Calculated properties

Crystal, Symmetry, Case, measured, Theory, Remark, Result
SnPtTe₄ (110), "Imma, No. 74", 5.7 Å thick, -, GGA-PBEsol, -, surface energy 0.29 J/m2
ordered GaP₀.₄As₀.₆, "Imm2, No. 44", -, "GaP0.4As0.6 (alloy, F-43m): band gap = 1.91 eV (300 K)", HSE06@PBE, -, calculated lowest direct band-gap energy E_dir 1.764 eV
ordered Hf₀.₅Zr₁.₅SiN₄, "Pm, No. 6", -, -, PET-OMat-S+D3(BJ) (machine-learned potential), -, maximum zone-centre vibrational frequency of the computational cell 958.1 1/cm
FeNi (112̄0), "R3̄m, No. 166", 8.8 Å thick, -, GGA-PBE, -, mean nearest-neighbour (NN) spacing 2.443 angstrom; distance between the top and bottom atomic planes of the slab 7.485 angstrom; shortest nearest-neighbor distance 2.407 angstrom
SnGeO4, I-4m2, "(100) surface, 3.9 Å film", -, HSE06@PBE, -, calculated E_gap 4.04 eV
2H-ScCuO₂ (112̄0), "P6₃/mmc, No. 194", 6.4 Å thick, -, HSEsol, -, electron affinity χ 1.53 eV
CaAu₂Cd (110), "Fm3̄m, No. 225", 9.7 Å thick, -, DFT-LDA, doubtful: it includes the strain energy of another functional's geometry, surface energy 0.88 J/m2
HfSn₃S₄Se₄, "Pm, No. 6", "2D slab, 1-layer", -, PBE+D3(BJ), -, formation energy -0.59 eV/atom
ordered Hf₀.₅Zr₀.₅SnS₄, "P3m1, No. 156", -, -, PBE+D3(BJ), -, lattice parameter along the a axis 3.641 angstrom; c-axis length 23.27 angstrom
LuHf₂Zr (112̄0), "P6̄m2, No. 187", 4.8 Å thick, -, GGA-PBEsol, -, work function 3.30 eV
AlF3, -, sheet, -, r2SCAN meta-GGA, -, calculated E_gap 9.79 eV
delafossite LaCuO₂ (112̄0), "R3̄m, No. 166", 7.6 Å thick, -, PBE+U+D3(BJ), -, electron affinity χ 1.09 eV